{"formula": "lithium thallium aluminum selenide Li₂TlAlSe₄", "sg": "I-4, tetragonal", "case": "neutral selenium vacancy (VSe), calculated in a cell of 32 atoms", "xc": "r2SCAN+D4", "calculated widest DOS gap near the Fermi level E_F [eV]": 1.536, "calculated ε(lowest unoccupied) − ε(highest occupied) [eV]": 1.536}
{"formula": "Cd₃ZnSSe₃", "sg": "Pm, monoclinic", "xc": "DD-r2SCANH", "calculated widest DOS gap near the Fermi level E_F [eV]": 2.026, "calculated ε(lowest unoccupied) − ε(highest occupied) [eV]": 2.026}
{"formula": "zinc-blende ZnS", "case": "substitutional germanium on the zinc site (GeZn), sublattice concentration 1/16", "measured": "undoped ZnS (sphalerite, F-43m): band gap = 3.6 eV", "xc": "HSE12s", "calculated widest DOS gap near the Fermi level E_F [eV]": 2.243, "calculated ε(lowest unoccupied) − ε(highest occupied) [eV]": 2.243}
{"formula": "Fr2YInI6", "sg": "Fm-3m", "case": "Cl substituting for I, 1 in 24", "xc": "DD-r2SCANH", "calculated widest DOS gap near the Fermi level E_F [eV]": 4.104, "calculated ε(lowest unoccupied) − ε(highest occupied) [eV]": 4.104}
{"formula": "Ga₇PAs₄Sb₂", "sg": "Imm2, orthorhombic", "case": "substitutional silicon on the arsenic site (SiAs) (site 4 of 4), sublattice concentration 1/8", "xc": "HSE06 hybrid DFT", "calculated widest DOS gap near the Fermi level E_F [eV]": 0.869, "calculated ε(lowest unoccupied) − ε(highest occupied) [eV]": 0.000}
{"formula": "In₄Al₂P₃As₃", "sg": "P3m1, trigonal", "xc": "r2SCAN+rVV10", "calculated widest DOS gap near the Fermi level E_F [eV]": 1.123, "calculated ε(lowest unoccupied) − ε(highest occupied) [eV]": 1.123}
{"formula": "calcium fluoride CaF₂", "sg": "P-62m, hexagonal", "measured": "CaF2 (Fm-3m): band gap = 12.1 eV (bulk)", "xc": "WC", "calculated widest DOS gap near the Fermi level E_F [eV]": 6.959, "calculated ε(lowest unoccupied) − ε(highest occupied) [eV]": 6.959}
{"formula": "cesium scandium chloride Cs₂ScCl₅", "sg": "P4/mmm, tetragonal", "case": "substitutional iodine on the chlorine site (ICl) (6-fold site), sublattice concentration 1/20", "xc": "DFT (PBEsol)", "calculated widest DOS gap near the Fermi level E_F [eV]": 3.378, "calculated ε(lowest unoccupied) − ε(highest occupied) [eV]": 3.378}
{"formula": "W₂Mo₂STe₇", "sg": "P1, triclinic", "case": "substitutional selenium on the tellurium site (SeTe) (site 6 of 7), sublattice concentration 1/14", "xc": "HSE06 hybrid DFT", "calculated widest DOS gap near the Fermi level E_F [eV]": 1.033, "calculated ε(lowest unoccupied) − ε(highest occupied) [eV]": 1.033}
{"formula": "magnesium manganese hafnium selenide MgMnHfSe₄", "sg": "Imma, orthorhombic", "case": "substitutional bismuth on the manganese site (BiMn), sublattice concentration 1/4", "xc": "MGGAC", "remark": "doubtful: the moment doesn't fit the electron count, so bands are partly filled on this k-mesh", "calculated widest DOS gap near the Fermi level E_F [eV]": 0.676, "calculated ε(lowest unoccupied) − ε(highest occupied) [eV]": 0.000}
{"formula": "Cu2CdSiS3Te", "sg": "Cm", "case": "As substituting for S (site 1 of 2), 1 in 12", "xc": "r2SCAN meta-GGA", "calculated widest DOS gap near the Fermi level E_F [eV]": 0.787, "calculated ε(lowest unoccupied) − ε(highest occupied) [eV]": 0.000}
{"formula": "AgZn2AlO4", "sg": "I-42m", "case": "Pb substituting for Al, 1 in 4", "xc": "HSE06 hybrid DFT", "remark": "doubtful: the moment doesn't fit the electron count, so bands are partly filled on this k-mesh", "calculated widest DOS gap near the Fermi level E_F [eV]": 0.604, "calculated ε(lowest unoccupied) − ε(highest occupied) [eV]": 0.000, "net magnetic moment of the simulation cell (spin only) [Bohr magnetons]": 0.750, "maximum local spin moment [Bohr magnetons]": 0.113}
{"formula": "CsSnF2Br", "sg": "Cm", "case": "neutral Sn vacancy, 35-atom cell", "xc": "DFT (PBEsol)", "calculated widest DOS gap near the Fermi level E_F [eV]": 2.563, "calculated ε(lowest unoccupied) − ε(highest occupied) [eV]": 2.563}
{"formula": "SnGe₇SeTe₇", "sg": "P1, triclinic", "case": "neutral germanium vacancy (VGe) (site 4 of 7), calculated in a cell of 32 atoms", "xc": "DFT (PBEsol)", "calculated widest DOS gap near the Fermi level E_F [eV]": 0.262, "calculated ε(lowest unoccupied) − ε(highest occupied) [eV]": 0.000}
{"formula": "AgCuZnSnTe₄", "sg": "I-4, tetragonal", "xc": "r2SCAN meta-GGA", "calculated widest DOS gap near the Fermi level E_F [eV]": 0.255, "calculated ε(lowest unoccupied) − ε(highest occupied) [eV]": 0.000}
{"formula": "cristobalite-type PNO", "sg": "I2₁2₁2₁, orthorhombic", "case": "substitutional silicon on the phosphorus site (SiP), sublattice concentration 1/12", "xc": "HSE06 hybrid DFT", "calculated widest DOS gap near the Fermi level E_F [eV]": 5.533, "calculated ε(lowest unoccupied) − ε(highest occupied) [eV]": 1.368, "net magnetic moment of the simulation cell (spin only) [Bohr magnetons]": 1, "maximum local spin moment [Bohr magnetons]": 0.317}
{"formula": "WMoS₂Se₂", "sg": "P3m1, trigonal", "case": "substitutional antimony on the selenium site (SbSe) (next to 3 W), with 12.5% antimony", "measured": "WMoS2Se2 (alloy, P63/mmc): optical gap = 1.74 eV (nanostructure, UV-Vis absorbance)", "xc": "HSE06+D3(BJ)", "calculated widest DOS gap near the Fermi level E_F [eV]": 0.756, "calculated ε(lowest unoccupied) − ε(highest occupied) [eV]": 0.000}
{"formula": "LiN3", "sg": "C2/m", "xc": "HSE06 hybrid DFT", "calculated widest DOS gap near the Fermi level E_F [eV]": 5.064, "calculated ε(lowest unoccupied) − ε(highest occupied) [eV]": 5.064}
{"formula": "cadmium zinc selenide Cd₃Zn₄Se₇", "sg": "R3, rhombohedral", "case": "neutral selenium vacancy (VSe) (next to 2 Cd and 2 Zn), calculated in a cell of 28 atoms", "xc": "LC-ωPBE", "calculated widest DOS gap near the Fermi level E_F [eV]": 6.266, "calculated ε(lowest unoccupied) − ε(highest occupied) [eV]": 6.266}
{"formula": "ZnSeO₃", "sg": "Pnma, orthorhombic", "xc": "DFT-LDA", "calculated widest DOS gap near the Fermi level E_F [eV]": 3.634, "calculated ε(lowest unoccupied) − ε(highest occupied) [eV]": 3.634}
{"formula": "LaSe2", "sg": "Pma2", "measured": "LaSe2 (P21/c): band gap = 1.06 eV (film, optical transmission)", "xc": "HISS", "calculated widest DOS gap near the Fermi level E_F [eV]": 0.850, "calculated ε(lowest unoccupied) − ε(highest occupied) [eV]": 0.850}
{"formula": "Cd2Zn2Se3Te", "sg": "Pm", "case": "neutral Li interstitial, 32-atom cell", "xc": "HSE06 hybrid DFT", "calculated widest DOS gap near the Fermi level E_F [eV]": 1.574, "calculated ε(lowest unoccupied) − ε(highest occupied) [eV]": 0.000}
{"formula": "copper aluminum chloride CuAlCl₄", "sg": "I-4, tetragonal", "case": "substitutional germanium on the aluminum site (GeAl), sublattice concentration 1/5", "measured": "undoped CuAlCl4 (P-42c): optical gap = 4.39 eV (powder, diffuse reflectance)", "xc": "r2SCAN meta-GGA", "calculated widest DOS gap near the Fermi level E_F [eV]": 2.799, "calculated ε(lowest unoccupied) − ε(highest occupied) [eV]": 0.399}
{"formula": "JBW zeolite SiO₂", "case": "neutral silicon vacancy (VSi) (site 1 of 2), calculated in a cell of 36 atoms", "measured": "undoped SiO2 (amorphous, fused silica): band gap = 9.0 eV (298 K)", "xc": "HISS", "calculated widest DOS gap near the Fermi level E_F [eV]": 2.661, "calculated ε(lowest unoccupied) − ε(highest occupied) [eV]": 0.330, "net magnetic moment of the simulation cell (spin only) [Bohr magnetons]": 4, "maximum local spin moment [Bohr magnetons]": 0.803}
{"formula": "mercury zinc telluride Hg₃ZnTe₄", "sg": "Amm2, orthorhombic", "case": "neutral mercury self-interstitial (Hgᵢ), calculated in a cell of 32 atoms", "xc": "HSE06 hybrid DFT", "calculated widest DOS gap near the Fermi level E_F [eV]": 0.358, "calculated ε(lowest unoccupied) − ε(highest occupied) [eV]": 0.358}
{"formula": "ScAsO₃", "sg": "R3m, rhombohedral", "case": "substitutional silicon on the arsenic site (SiAs), sublattice concentration 1/7", "xc": "HSE06 hybrid DFT", "calculated widest DOS gap near the Fermi level E_F [eV]": 3.110, "calculated ε(lowest unoccupied) − ε(highest occupied) [eV]": 3.110, "net magnetic moment of the simulation cell (spin only) [Bohr magnetons]": 1, "maximum local spin moment [Bohr magnetons]": 0.296}
{"formula": "beta-PtO₂", "case": "substitutional aluminum on the platinum site (AlPt), sublattice concentration 1/8", "measured": "PtO2 (P-3m1): band gap = 1.8 eV (nanostructure, quoted from Jin et al.)", "xc": "r2SCAN meta-GGA", "calculated widest DOS gap near the Fermi level E_F [eV]": 0.670, "calculated ε(lowest unoccupied) − ε(highest occupied) [eV]": 0.000}
{"formula": "magnesium scandium tin nitride MgSc₆SnN₈", "sg": "P-42m, tetragonal", "case": "neutral nitrogen vacancy (VN) (next to 3 Sc and 1 Sn), calculated in a cell of 32 atoms", "xc": "HSE06 hybrid DFT", "calculated widest DOS gap near the Fermi level E_F [eV]": 1.627, "calculated ε(lowest unoccupied) − ε(highest occupied) [eV]": 0.690, "net magnetic moment of the simulation cell (spin only) [Bohr magnetons]": 1, "maximum local spin moment [Bohr magnetons]": 0.099}
{"formula": "lead tin oxide PbSnO₃", "sg": "R-3c, rhombohedral", "measured": "PbSnO3 (Fd-3m): band gap = 2.8 eV (powder, UV-vis diffuse reflectance)", "xc": "HLE16", "calculated widest DOS gap near the Fermi level E_F [eV]": 1.854, "calculated ε(lowest unoccupied) − ε(highest occupied) [eV]": 1.854}
{"formula": "Pb8Se5Te3", "sg": "R-3m", "case": "neutral Se vacancy (site 3 of 3), 48-atom cell", "xc": "HSEsol+SOC", "remark": "doubtful: the step to a band edge, which was taken from another method's bands, may not hold here", "calculated widest DOS gap near the Fermi level E_F [eV]": 0.203, "calculated ε(lowest unoccupied) − ε(highest occupied) [eV]": 0.203}
{"formula": "chalcopyrite-type CuPN₂", "xc": "r2SCAN+D4", "calculated widest DOS gap near the Fermi level E_F [eV]": 2.126, "calculated ε(lowest unoccupied) − ε(highest occupied) [eV]": 2.126}
{"formula": "M-YNbO₄", "measured": "band gap = 4.55 eV (monoclinic fergusonite, powder, UV-vis diffuse reflectance)", "xc": "HSE06 hybrid DFT", "calculated widest DOS gap near the Fermi level E_F [eV]": 5.280, "calculated ε(lowest unoccupied) − ε(highest occupied) [eV]": 5.280}